Computed values

[PBEsol] PtCo4Ir [P-3m1], (10-10)-oriented surface, d_slab = 11.3 Å: work function = 4.96 eV
[r²SCAN+D3(BJ)] Nb3S4 [P-3m1]: lattice constant a = 3.286 Å, lattice constant c = 12.67 Å
[r2SCAN] MnCu2SiS4 [I-42m]: largest spin moment on one atom = 4.334 μB [measured: MnCu2SiS4 (Pmn21): ordered moment = 4.1 μB (for Mn, give or take 0.1, at 2 K, by neutron diffraction, on a powder)]
[r²SCAN+SOC] NbVO4 [Pmma]: largest spin moment on one atom = 1.682 μB, largest orbital moment on one atom, in size = 0.034 μB